Calculated properties

ordered AlP0.8As0.2 [I-4], pressure: 2 GPa
functional: DFT (PBEsol)
frequency of the lowest Γ-point optical mode (negative values denote imaginary frequencies): 131.3 1/cm
average κ_L at 300 K: 37.86 W/m-K
lattice contribution to the thermal conductivity normal to the c axis at 300 K: 38.02 W/m-K
c-axis phonon thermal conductivity κ_ph at T = 300 K: 37.52 W/m-K
mean κ_lat of the monoisotopic crystal at T = 300 K: 37.86 W/m-K

GaAl2N3 [I4/mmm]
functional: DFT (PBEsol)
theoretical direct gap E_g,dir: 3.481 eV
observed: GaAl2N3 (alloy, P63mc): band gap 4.87 eV (film, optical transmittance and reflectance)

BeZnS2 [I-42d]
functional: SevenNet-l3i5 (machine-learned potential)
bulk modulus: 77 GPa

InAlSb2 [P-4m2], +1.6% biaxial strain in the (001) plane
functional: LAK
theoretical bandgap energy: 0.6 eV